| Crystal | Space group | System | Theory | Remark | Result | lab value |
|---|---|---|---|---|---|---|
| orthorhombic CsSrBr₃ (cesium strontium bromide) | No. 62 | - | HSE06 | - | calculated smallest direct gap 5.504 eV | - |
| rhombohedral Pd₂Si (palladium silicide) | No. 166 | - | MS1 | - | volume 14.6 Å³ per atom | Pd2Si (P-62m): volume 13.94 Å³/atom (diffraction) |
| HfTiZn | P4/nmm | - | vdW-DF-cx | - | density of states within about 0.2 eV of the Fermi level 1.274 states/eV per atom | - |
| trigonal La₂AgIn₃ | No. 156 | at a pressure of 4.5 GPa | r2SCAN | - | volume 26.0 Å³ per atom | - |
| tetragonal Rh₂AlB₂ | No. 139 | - | PBEsol | - | volume 10.9 Å³ per atom | - |
| MnCo2Al | Fm-3m | +0.8% biaxial strain in the (001) plane | HSE06 | - | density of states within about 0.2 eV of the Fermi level 0.401 states/eV per atom; spin polarisation near the Fermi level -35.06 %; largest spin moment on one atom 3.980 μB | - |
| orthorhombic SbN₂F₅ | No. 71 | - | HSE06+D3(BJ) | - | mean electron mass 1.23 electron masses | - |
| monoclinic NiCu₄ | No. 12 | - | LDA | - | density of states within about 0.4 eV of the Fermi level 0.550 states/eV per atom | - |
| hexagonal YCuSi | No. 189 | - | PBEsol | - | bulk modulus 105 GPa | - |
| tetragonal SrIrCoSi₂ | No. 119 | - | AM05 | - | volume 16.7 Å³ per atom | - |
| Hf4W | I4/m | - | r2SCAN | - | density of states within about 0.2 eV of the Fermi level 1.162 states/eV per atom | - |
| rhombohedral SrAuH₃ | No. 160 | - | PBEsol | - | mean electron mass 0.26 electron masses | - |
| AlB2-type zirconium diboride | - | - | LDA | - | density of states within about 0.2 eV of the Fermi level 0.102 states/eV per atom | - |
| Zn3HgW2O8 | P1 | -2.4% uniaxial strain along [001] | PBEsol | - | energy relative to the unstrained cell 1.522 meV/atom; uniaxial stress, positive in tension -1.456 GPa | - |
| rhombohedral ScCuAu₃Sn | No. 160 | - | PET-MAD-S 1.6 (machine-learned potential) | - | volume 18.4 Å³ per atom | - |
| Ta3HfC4 | Pmmm | - | PBEsol | - | lowest optical phonon at the zone centre (negative if imaginary) 93.76 cm⁻¹; electron-phonon coupling constant λ 0.674; electrons' mean free path at 300 K 5.183 nm | - |
| MgLa2SiO6 | R-3 | - | HSE06 | - | calculated band gap 5.41 eV | - |
| orthorhombic SO₃ (sulfuric anhydride) | No. 52 | - | HSE06 | - | calculated smallest direct gap 4.529 eV | - |
| Al3InSe4 | Pm-3m | - | r2SCAN | - | density of states within about 0.4 eV of the Fermi level 0.413 states/eV per atom; highest zone-centre vibration of the computed cell 179.8 cm⁻¹; energy of mixing from InSe and AlSe in the Fm-3m structure 42.57 meV/atom | - |
| rhombohedral Y₂TeH₄ | No. 166 | - | LDA | doubtful | mean electron mass 0.56 electron masses | - |
| Hg4TeSe3 | P-43m | - | PBEsol+D3(BJ) | - | energy of formation -0.11 eV per atom | - |
| rhombohedral ordered Ga₀.₇₅Al₀.₂₅P₀.₅As₀.₅ | No. 160 | - | r2SCAN | - | energy of formation -0.53 eV per atom | - |
| orthorhombic Rh₃Ag | No. 65 | - | HSE06 | - | density of states within about 0.2 eV of the Fermi level 0.902 states/eV per atom; mean Fermi velocity 4.802 10⁵ m/s | - |
| monoclinic LaCuGa | No. 12 | - | SevenNet-l3i5 (machine-learned potential) | - | lowest optical phonon at the zone centre (negative if imaginary) 41.41 cm⁻¹ | - |
| tetragonal NbNi₆Cd | No. 123 | - | HISS | - | volume 12.1 Å³ per atom | - |
| cubic YNi₃Al₄ | No. 229 | - | r2SCAN | - | calculated band gap 0.00 eV | - |
| monoclinic TiNbB₂ | No. 6 | - | PBEsol | - | density of states within about 0.4 eV of the Fermi level 0.410 states/eV per atom; highest zone-centre vibration of the computed cell 707.0 cm⁻¹; energy of mixing from NbB and TiB in the Cmcm structure -9.637 meV/atom | - |
| A15 trivanadium silicide | - | under uniaxial strain of -1% in the [110] direction | r2SCAN+D3(BJ)-ATM | - | density of states within about 0.2 eV of the Fermi level 1.362 states/eV per atom; energy relative to the unstrained cell -0.375 meV/atom; uniaxial stress, positive in tension -0.676 GPa | - |
| monoclinic wolframite-type copper(II) tungstate | - | - | HISS | not the ground state | net moment 0.17 μB per atom | - |
| cubic NaMgSb | No. 216 | - | WC | - | mean electron mass 0.09 electron masses | - |
| InGaS2 | P3m1 | - | r2SCAN+D3(BJ) | - | hole mass (harmonic mean over directions) 0.405 m_e | - |
| zircon-type bismuth orthovanadate | - | biaxially strained by +2.25% in the (001) plane | PET-OMAD-S (machine-learned potential) | - | lowest optical phonon at the zone centre (negative if imaginary) 55.22 cm⁻¹ | - |